| Crystal | Space group | System | experiment | Method | Remark | Volume per atom [Å³ per atom] |
|---|---|---|---|---|---|---|
| Cu2AgSn | Fm-3m | - | - | r²SCAN | - | 15.7 |
| rutile NbO2 | - | - | NbO2 (I41/a): volume 11.69 Å³/atom (diffraction) | PBE | - | 11.9 |
| ZrPtS4 | P2/m, monoclinic | biaxial ε_∥ = -4.5%, (100) plane | - | PBE+D3(BJ) | - | 18.6 |
| Te2SO9 | Cmmm, orthorhombic | at p = 4 GPa | - | r²SCAN | - | 12.4 |
| Pd3Ag2CuSn2 | Pmm2, orthorhombic | - | - | PBEsol | - | 16.1 |
| SrZrCo4Ge4 | C2/m, monoclinic | - | - | SevenNet-l3i5 (machine-learned potential) | - | 15.9 |
| ordered Ta0.6Nb0.4Ru | P4/mmm, tetragonal | biaxial ε_∥ = -1%, (110) plane | - | PBEsol | - | 15.4 |
| Ba2ScNbO6 | Pmm2, orthorhombic | - | - | MACE-MPA-0 (machine-learned potential) | - | 14.7 |
| ordered ZnS0.5Se0.5 | P3m1, trigonal | biaxial ε_∥ = +4.5%, (0001) plane | - | LDA | - | 21.5 |
| LaCuOSe | P4/nmm, tetragonal | biaxial ε_∥ = +1%, (001) plane | unstrained LaCuOSe (P4/nmm): volume 18.19 Å³/atom (diffraction) | PET-MAD-S 1.6 (machine-learned potential) | - | 18.2 |
| Pt2NiCuAl5 | P3m1 | at 3 GPa | - | PBE | - | 16.3 |
| yuanjiangite (AuSn) | - | biaxial ε_∥ = +3%, (10-10) plane | unstrained AuSn (P63/mmc): volume 22.35 Å³/atom (diffraction) | PET-OMat-S (machine-learned potential) | - | 24.4 |
| Bi2RuTiO6 | P4/mmm, tetragonal | - | - | PBEsol | - | 12.0 |
| Cs2NaInI6 | P4/mmm, tetragonal | at p = 1 GPa | - | PBEsol | - | 40.8 |
| Ba2SrTi3O9 | Pm, monoclinic | biaxial ε_∥ = -1.2%, (001) plane | - | MACE-MPA-0+D3(BJ) (machine-learned potential) | - | 12.6 |
| Li2AgSn | Fm-3m | - | volume 17.68 Å³/atom (diffraction) | PBEsol | - | 16.6 |
| ZrGeSiO6 | P2, monoclinic | at p = 5 GPa | - | r²SCAN | - | 17.3 |
| Mg2PCl | R3m, rhombohedral | biaxial ε_∥ = +2.4%, (0001) plane | - | PBE | - | 26.6 |
| Ag5PS4Cl2 | Amm2, orthorhombic | - | volume 21.53 Å³/atom (diffraction) | PET-MAD-S 1.6 (machine-learned potential) | - | 21.6 |
| TiMoN2 | P-6m2, hexagonal | [1-100] axis strained uniaxially by +1.2% | - | PET-OMat-S (machine-learned potential) | - | 9.8 |
| ordered W0.75Mo0.25O3 | P4/mmm, tetragonal | [001] axis strained uniaxially by -1% | - | SevenNet-l3i5 (machine-learned potential) | - | 14.2 |
| TaRuRhCo | Pmmm, orthorhombic | at p = 5 GPa | - | PBE | - | 13.7 |
| Sr2HfTiO6 | P4/mmm, tetragonal | biaxial ε_∥ = -1.6%, (001) plane | - | PET-MAD-S 1.6 (machine-learned potential) | - | 12.6 |
| Be3CdO4 | Pm, monoclinic | biaxial ε_∥ = +1.5%, (001) plane | - | CHGNet 0.3.0 (machine-learned potential) | - | 9.9 |
| BaPbNb2O6 | P4/mmm | - | - | SevenNet-0 (machine-learned potential) | - | 14.1 |
| CoNi6Cu | P4/mmm, tetragonal | - | - | MACE-MPA-0 (machine-learned potential) | - | 11.1 |
| Fe2Co3Ni3 | P-4m2, tetragonal | biaxial ε_∥ = -2%, (001) plane | - | PET-OMat-S (machine-learned potential) | - | 10.8 |
| Sr2TiSnO6 | I4/m, tetragonal | [110] axis strained uniaxially by +1% | - | rigid-ion Morse (force field) | doubtful | 12.8 |
| WSTe | P-6m2, hexagonal | - | - | optB86b-vdW | - | 21.4 |
| cubic Cs3Sb | Fm-3m, cubic | - | - | PET-OMAD-S (machine-learned potential) | - | 45.8 |
| GeTi3O8 | C2/m, monoclinic | - | - | r²SCAN | - | 10.1 |
| Cd3ZnSSe3 | Pm, monoclinic | biaxial ε_∥ = +1.6%, (001) plane | - | Stillinger-Weber (force field) | - | 26.2 |